Calculated properties

| Formula | Symmetry | observed | Functional | Result |
|---|---|---|---|---|
| HfTiO4 | I-4m2 | HfTiO4 (orthorhombic, Pbcn): optical gap 3.42 eV (film, as deposited, indirect allowed transition, XPS Hf:Ti 0.48:0.52, optical absorption) | GW (G0W0 from PBE) | computed Eg 4.10 eV |
| orthorhombic zinc germanium dinitride | - | a = 5.45 Å (powder, neutron diffraction, on the paper's own axes) | PBEsol | calculated density 6.093 g/cm³; average nearest-neighbour interatomic distance 1.899 Å; unit-cell edge length a 5.444 Å; b 6.409 Å; unit-cell parameter c 5.187 Å; closest interatomic contact involving zinc 2.018 Å |